Crystal & Space group & Case & Theory & Remark & Result & measured \\
\hline
Zr3HfO8 & I-42m & - & HSE06 & - & computed smallest valence-to-conduction band gap at the same k-point 5.882 eV & - \\
K$_{2}$TeBr$_{3}$Cl$_{3}$ & Cm, monoclinic & lattice parameters set to Rb$_{2}$TeBr$_{3}$Cl$_{3}$ values & HSE12 & - & computed smallest valence-to-conduction band gap at the same k-point 3.651 eV & - \\
InAl$_{2}$P$_{3}$ & Imm2, orthorhombic & pressure: 1 GPa & HSE06 & - & computed smallest valence-to-conduction band gap at the same k-point 2.331 eV & - \\
Sc$_{4}$SnO$_{8}$ & C2/m, monoclinic & lattice parameters set to Sc$_{4}$GeO$_{8}$ values & DD-r2SCANH & - & computed smallest valence-to-conduction band gap at the same k-point 7.071 eV & - \\
ordered KSnSe$_{2.5}$S$_{0.5}$ & P1, triclinic & - & PBEsol & - & computed smallest valence-to-conduction band gap at the same k-point 1.137 eV & - \\
Li$_{5}$NBr$_{2}$ & Immm, orthorhombic & - & B1WC & - & computed smallest valence-to-conduction band gap at the same k-point 3.482 eV & - \\
Ga$_{3}$B$_{2}$P$_{5}$ & Imm2, orthorhombic & - & HSE06 & - & computed smallest valence-to-conduction band gap at the same k-point 1.634 eV & - \\
GeSi$_{5}$ & P3m1, trigonal & - & HSE03 & - & computed smallest valence-to-conduction band gap at the same k-point 1.980 eV & - \\
Ba$_{3}$Lu$_{4}$O$_{9}$ & R32, rhombohedral & - & PBEsol & - & computed smallest valence-to-conduction band gap at the same k-point 3.148 eV & Ba3Lu4O9 (R3): band gap 5.64 eV (powder, diffuse reflectance) \\
ordered Ba$_{0.75}$Ca$_{0.25}$Te & Cmmm, orthorhombic & (001) in-plane biaxial strain of +2%, no out-of-plane cell relaxation & HSE06 & - & computed smallest valence-to-conduction band gap at the same k-point 2.347 eV & - \\
Sr$_{4}$AsSbBr$_{2}$ & P2/m, monoclinic & - & HSE06 & - & computed smallest valence-to-conduction band gap at the same k-point 1.665 eV; harmonic average of the effective mass of holes over crystal directions 0.571 m_e & - \\
ScSeF & C2/m & +2.25% biaxial strain in the (001) plane, other dimensions held & LDA & - & computed smallest valence-to-conduction band gap at the same k-point 1.660 eV & - \\
YCa2SbO6 & R3 & - & AM05 & - & computed smallest valence-to-conduction band gap at the same k-point 4.149 eV & - \\
CrVCoSi & F$\bar{4}$3m, cubic & - & HSE06 & doubtful & computed smallest valence-to-conduction band gap at the same k-point 1.426 eV & - \\
ordered Mg$_{0.2}$Hg$_{0.2}$Zn$_{0.6}$S & R3m, rhombohedral & - & r2SCANh & - & computed smallest valence-to-conduction band gap at the same k-point 1.997 eV & - \\
InAl$_{2}$NAs$_{2}$ & P3m1, trigonal & - & SCAN0 & - & computed smallest valence-to-conduction band gap at the same k-point 0.979 eV & - \\
KTlS & P3m1, trigonal & - & r2SCAN0 & - & computed smallest valence-to-conduction band gap at the same k-point 3.228 eV & - \\
NaCaLuH6 & P-6 & - & r2SCAN+rVV10 & - & computed smallest valence-to-conduction band gap at the same k-point 4.075 eV & - \\
Al$_{4}$NP$_{2}$As & Pmm2, orthorhombic & +1% strain along [001], no Poisson relaxation & HSE06 & - & computed smallest valence-to-conduction band gap at the same k-point 1.502 eV & - \\
Pb$_{3}$SnS$_{4}$ & C2/m, monoclinic & (001)-plane biaxial strain: +0.75% & HSE06 & - & computed smallest valence-to-conduction band gap at the same k-point 0.642 eV & - \\
ordered Na$_{0.5}$Li$_{0.5}$AuPbTe$_{2}$ & P2, monoclinic & uniaxial strain ∥ [100]: -2% & HSE06 & - & computed smallest valence-to-conduction band gap at the same k-point 1.990 eV; energy relative to the unstrained structure 1.161 meV atom⁻¹; longitudinal stress in uniaxial tension (+) or compression (−) -0.569 GPa & - \\
CsLiS & P$\bar{6}$m2, hexagonal & lattice parameters set to CsLiSe values & PBEsol+D3 & - & computed smallest valence-to-conduction band gap at the same k-point 2.217 eV & - \\
InScGaB$_{2}$N$_{5}$ & Cm, monoclinic & - & HSE06 & - & computed smallest valence-to-conduction band gap at the same k-point 2.682 eV & - \\
Rb3NbSeTe3 & R3m & +2.4% biaxial strain in the (0001) plane, other dimensions held & B1WC & - & computed smallest valence-to-conduction band gap at the same k-point 2.125 eV & - \\
In$_{7}$N$_{3}$Sb$_{4}$ & R3, rhombohedral & pressure: 6 GPa & HSE06 & doubtful & computed smallest valence-to-conduction band gap at the same k-point 0.324 eV & - \\
ordered InPSTe$_{2.5}$Se$_{0.5}$ & P1, triclinic & uniaxial strain ∥ [010]: +1% & LDA & - & computed smallest valence-to-conduction band gap at the same k-point 0.660 eV & - \\
YIn2AlN4 & Cmmm & on the lattice of ScIn2AlN4 & r2SCAN & - & computed smallest valence-to-conduction band gap at the same k-point 1.352 eV & - \\
ordered Cd$_{0.5}$Hg$_{0.25}$Zn$_{0.25}$Se & P3m1, trigonal & lattice parameters set to Cd$_{2}$HgZnS$_{4}$ values & HSE06 & - & computed smallest valence-to-conduction band gap at the same k-point 1.387 eV & - \\
Ca$_{6}$SnO$_{8}$ & Fm$\bar{3}$m, cubic & lattice parameters set to Cd$_{6}$SnO$_{8}$ values & rSCAN & - & computed smallest valence-to-conduction band gap at the same k-point 4.043 eV & - \\
ordered Mg$_{0.75}$Cd$_{0.25}$O & P4/nmm, tetragonal & lattice parameters set to Mg$_{3}$ZnO$_{4}$ values & r2SCAN & - & computed smallest valence-to-conduction band gap at the same k-point 4.177 eV & - \\
TlPF$_{4}$ & C2, monoclinic & - & WC & - & computed smallest valence-to-conduction band gap at the same k-point 4.019 eV & - \\
ordered AgCl$_{0.75}$Br$_{0.25}$ & I$\bar{4}$2m, tetragonal & uniaxial strain ∥ [001]: -0.75% & HSE06 & - & computed smallest valence-to-conduction band gap at the same k-point 2.632 eV & - \\